DFT results

formula & space group & system & observed & theory & remark & result \\
\hline
HgMgS$_2$ & P6$_3$mc & - & - & PBEsol & - & lowest zone-centre optic mode frequency (negative when imaginary) 22.24 cm⁻¹ \\
HfZrO$_4$ & Pc & pressurized to 4.5 GPa & - & revPBE & - & theoretical bandgap energy 3.85 eV \\
Mg3Zn3SSe5 & P3m1 & - & - & RPBE & - & E$_{form}$ -1.01 eV/atom \\
CrB-type HfAl & Cmcm & - & melting point 2073 K (congruent melting point from the assessed Al-Hf phase diagram) & r2SCAN & - & average DOS within approximately ±0.2 eV of the Fermi level 0.514 states/eV per atom; Fermi velocity averaged over the Fermi surface 5.194 10⁵ m/s; melting point 1854 K \\
Cu$_3$S$_2$Se & P-6m2 & uniaxially strained by -1.2% along [0001] & - & PBEsol & - & mean atomic volume 17.1 Å^3/atom \\
InGa$_3$N$_2$As$_2$ & Pm & - & - & SevenNet-l3i5 (machine-learned potential) & - & lowest zone-centre optic mode frequency (negative when imaginary) 59.54 cm⁻¹ \\
Pt3Cu2Hg3 & P4mm & +0.5% biaxial strain in the (001) plane & - & PBEsol & - & unit-cell parameter a 4.079 angstrom; c lattice constant 7.816 angstrom; volumetric mass density 16.78 g/cm^3; average distance from each atom to its closest neighbor 2.718 angstrom; minimum first-shell distance around Hg 2.801 angstrom; largest Hg–ligand distance in the first coordination shell 3.124 angstrom \\
GaCl$_3$ & - & two-dimensional (2D) nanosheet & - & WC & - & valence band maximum below the vacuum level 7.88 eV \\
ZrSn$_3$S$_8$ & - & two-dimensional (2D) nanosheet & - & rSCAN & - & valence band maximum below the vacuum level 7.03 eV \\
HfWCN & P3m1 & - & - & PW91 & doubtful: it includes the strain energy of another functional's geometry & E$_{form}$ -0.61 eV/atom \\
beta-Ta$_2$N & - & uniaxially strained by +2.4% along [0001] & - & AM05 & - & average DOS within approximately ±0.2 eV of the Fermi level 0.369 states/eV per atom \\
Sr$_3$Co$_{11}$B$_4$ & P6/mmm & - & - & PBE & - & unit-cell parameter a 5.265 angstrom; c lattice constant 9.470 angstrom \\
Mg2Pb & Fm-3m & -0.75% biaxial strain in the (001) plane & - & LDA & doubtful: the k-mesh, or the interpolation on it, may be too coarse & average DOS within approximately ±0.2 eV of the Fermi level 0.111 states/eV per atom \\
Mg$_2$PBr & P-6m2 & [1-100], [11-20] shear strain component = +4.5% & - & PBEsol & doubtful & hole eff. mass (directional harmonic avg.) 0.665 m0 \\
Li$_2$PdGa & F-43m & - & - & PBE & - & average DOS within approximately ±0.2 eV of the Fermi level 0.371 states/eV per atom; Fermi velocity averaged over the Fermi surface 8.413 10⁵ m/s \\
CoAl$_4$ & R-3m & - & CoAl4 (phase not stated): formation enthalpy -38.5 kcal/mol (298 K) & SevenNet-0 (machine-learned potential) & - & E$_{form}$ -0.15 eV/atom \\
ZrTiSe$_4$ & P2/m & +1.5% (100) biaxial strain & - & r2SCAN+D3(BJ) & - & unit-cell parameter a 6.035 angstrom; lattice constant b 3.725 angstrom; c lattice constant 6.456 angstrom; volumetric mass density 5.205 g/cm^3; average distance from each atom to its closest neighbor 2.601 angstrom; minimum first-shell distance around Ti 2.584 angstrom \\
wurtzite InAs & - & +1.5% (0001) biaxial strain & - & PBE & - & lowest zone-centre optic mode frequency (negative when imaginary) 39.74 cm⁻¹ \\
Li4Sr & P63/mmc & -2.4% uniaxial strain along [0001] & - & PBE & - & average DOS within approximately ±0.4 eV of the Fermi level 0.631 states/eV per atom; E$_{strained}$ − E$_{unstrained}$ 1.189 meV atom⁻¹; uniaxial stress (tension positive) -0.592 GPa \\
NaAs & P2$_1$2$_1$2$_1$ & pressurized to 2 GPa & - & PBEsol & doubtful: the cell may not be fully relaxed & theoretical bandgap energy 0.59 eV \\
LaLuTa2O8 & C2 & -1% biaxial strain in the (001) plane & - & HSE06@PBE & - & theoretical bandgap energy 5.86 eV \\
ZrSiO$_4$ & Pmn2$_1$ & - & ZrSiO4 (amorphous): band gap 6.0 eV & HSE06@PBE & - & theoretical bandgap energy 4.58 eV \\
BaTaO$_3$ & Pm-3m & -2% (111) biaxial strain & - & LDA & - & mean atomic volume 13.0 Å^3/atom \\
NaTlZn$_2$F$_6$ & Pmm2 & - & - & PBE & - & G$_{VRH}$ 28.34 GPa; modulus of elasticity (Hill average) 74.63 GPa; polycrystalline Poisson's ratio ν (Hill average) 0.317; speed of sound (longitudinal, polycrystalline) 4.377 km/s; transverse elastic wave velocity in the polycrystal 2.266 km/s \\